Computed values

According to TASK, CuSiPS in R3m has a computed band gap of 0.66 eV.

According to HSE06+D3, BaGaSiH in R3m has a computed band gap of 1.09 eV.

At the HSE06 level, the aluminum phosphide AlP in Iba2 shows a computed band gap of 2.73 eV. In experiments on AlP (F-43m), the band gap is 2.45 eV (300 K, indirect absorption edge).

At the r2SCAN level, Ba₃Al₂O₅Te in P2₁3 shows a computed band gap of 2.17 eV.

According to HSE06, RbPbF3 in R3c has a computed band gap of 5.15 eV.

At the r2SCAN level, LiNi4O5 in I4/m shows a computed band gap of 0.00 eV.

At the HSE06 level, rhombohedral BaBiO₃ shows a computed band gap of 0.76 eV.

According to r2SCAN, the ruthenium aluminum boride Ru₃AlB₂ in Pmm2 has a computed band gap of 0.00 eV.